LiCd2InS4 (I-42m, #121) was studied in SevenNet-0 (machine-learned potential), where its lowest Γ-point phonon frequency excluding acoustic modes (imaginary reported as negative) equals 64.54 cm-1. Zr4SbC2As (P-6m2) was studied in WC (remark: doubtful: the average over energy may be far from the value at the Fermi level itself, and can even change the other way), where its N(E) within ~0.2 eV of EF equals 0.522 states/eV per atom. Within EAM (force field), AlAg2 (I4/mmm, #139) (remark: doubtful: it relaxed to a cell whose proportions differ from the given one's by over 8%; without LO-TO splitting) is found to have a highest phonon wavenumber at q = 0 (without LO–TO splitting) of 232 cm-1. Within PBEsol, KSbS2 (C2/c) (-0.75% uniaxial strain along [010]) (remark: without LO-TO splitting) is found to have a highest phonon wavenumber at q = 0 (without LO–TO splitting) of 320 cm-1. In5NP2As2 (R3m, #160) ((0001) biaxial strain, ε = -2.4%) was studied in PBEsol (remark: without LO-TO splitting), where its highest phonon wavenumber at q = 0 (without LO–TO splitting) equals 502 cm-1. Within SevenNet-l3i5 (machine-learned potential), Zr3Ir2PdAl3 (P-62m) is found to have a shear modulus (VRH average) of 25.88 GPa, a Hill-averaged Young's modulus of 73.52 GPa, a C11 of 219.4 GPa, a C12 of 154.5 GPa, a C13 of 146.2 GPa and a C33 of 144.3 GPa. GaAl3As2BiSb (Cm) was studied in LDA, where its formation energy equals -0.2 eV/atom. Within PBEsol+SOC, Ca2MgO3 (P-3m1) is found to have a me* of 0.66 m0. Within PET-OMAD-S (machine-learned potential), Ta2Ti2GeSi (P4mm, #99) (shear strain of +0.75% between the [110] and [001] directions) is found to have a lowest Γ-point phonon frequency excluding acoustic modes (imaginary reported as negative) of 72.62 cm-1. Within PBEsol, Hf2TiMnAl3 (P6mm) (-1% uniaxial strain along [11-20]) is found to have a magnetic moment of 0.2 μB/atom. Within evGW0@r²SCAN, Mg2CdZnTe4 (Pmm2, #25) (shear strain of +2.25% between the [010] and [100] directions) is found to have a theoretical Eg of 2.8 eV. Within PBEsol, Li2SiO3 (Cmc21, #36) is found to have a theoretical minimum direct energy gap of 5.464 eV. Within LAK, ZnTe (P6422) (+2.25% uniaxial strain along [0001], other dimensions held) is found to have a theoretical Eg of 1.0 eV. Measurements on unstrained ZnTe (F-43m) find a band gap of 2.39 eV (2 K). Hf3SiO8 (I-42m) was studied in PBEsol, where its lowest Γ-point phonon frequency excluding acoustic modes (imaginary reported as negative) equals 88.71 cm-1. Within r²SCAN, AgHg2GaSe3S (Cm, #8) (remark: without LO-TO splitting) is found to have a highest phonon wavenumber at q = 0 (without LO–TO splitting) of 316 cm-1. NaSnAs (P3m1, #156) was studied in HSE06, where its C13 equals 11.63 GPa, its C33 equals 40.72 GPa, its C44 equals 8.03 GPa, its Voigt-Reuss-Hill Poisson ratio ν_VRH equals 0.270, its longitudinal acoustic velocity (polycrystalline average) equals 3.408 km s⁻¹ and its polycrystalline transverse sound velocity equals 1.913 km s⁻¹. Ba4Ag2AsP (P2/m, #10) was studied in PBEsol (remark: doubtful: two programs disagree under PBEsol), where its directionally averaged hole effective mass (harmonic mean) equals 1.113 m0. Within PBEsol, Ge2SnS2Te (Cm, #8) is found to have a lattice parameter a of 6.919 Å, a cell parameter along the b axis of 3.989 Å, a lattice parameter c of 10.01 Å, a ρ_calc of 5.480 g/cc, an average nearest-neighbor distance of 2.706 Å and an average distance between Te and its 3 nearest neighbours of 2.811 Å. Within r²SCAN+rVV10, TiNiGe (Pnma, #62) (+1.5% equibiaxial strain in (001), other strain components zero) is found to have an elastic strain energy of 7.194 meV per atom and a ⟨σ∥⟩ (tension positive) of 5.460 GPa. Within LDA, NbRh2Al3 (P4/mmm, #123) is found to have an incompressibility of 196 GPa. Within HSE06, Rb2Na2ThO4 (C2/m) is found to have a theoretical Eg of 3.3 eV. Mo2SSe2Te (R3m, #160) was studied in MACE-MPA-0+D3(BJ) (machine-learned potential), where its C44 equals 10.42 GPa and its Voigt-Reuss-Hill Poisson ratio ν_VRH equals 0.287. Sc5SbAs4 (Immm, #71) was studied in r²SCAN, where its N(E) within ~0.2 eV of EF equals 0.124 states/eV per atom. BeCd2Hg3Te6 (P3m1) was studied in PBEsol, where its lowest Γ-point phonon frequency excluding acoustic modes (imaginary reported as negative) equals 16.25 cm-1. Within PBEsol, MgZrSb (P4/nmm) (remark: without LO-TO splitting) is found to have a highest phonon wavenumber at q = 0 (without LO–TO splitting) of 253 cm-1. HgSbS3 (Cmc21, #36) was studied in rVV10, where its average volume per atom equals 25 Å3/atom. Si3GeC4 (P-43m, #215) was studied in r²SCAN, where its longitudinal acoustic velocity (polycrystalline average) equals 10.93 km s⁻¹, its polycrystalline transverse sound velocity equals 6.957 km s⁻¹ and its θD from elastic constants equals 1033 K. Within SevenNet-l3i5 (machine-learned potential), LiZnGe (F-43m, #216) (remark: without LO-TO splitting) is found to have a highest phonon wavenumber at q = 0 (without LO–TO splitting) of 421 cm-1. Within MS1, CsRbS (F-43m, #216) is found to have an average volume per atom of 43 Å3/atom. Within r²SCAN+D3(BJ), InAlB2P4 (Pmm2, #25) (at 10 gigapascals) is found to have a theoretical Eg of 0.3 eV. Within LDA, Ba2MgAs2 (Cmc21) (remark: doubtful: it includes the strain energy of another functional's geometry) is found to have a formation energy of -1.1 eV/atom. L12 VPd3 (uniaxially strained by +1.5% along [111]) was studied in PBEsol (remark: not the ground state), where its lowest Γ-point phonon frequency excluding acoustic modes (imaginary reported as negative) equals 134.5 cm-1.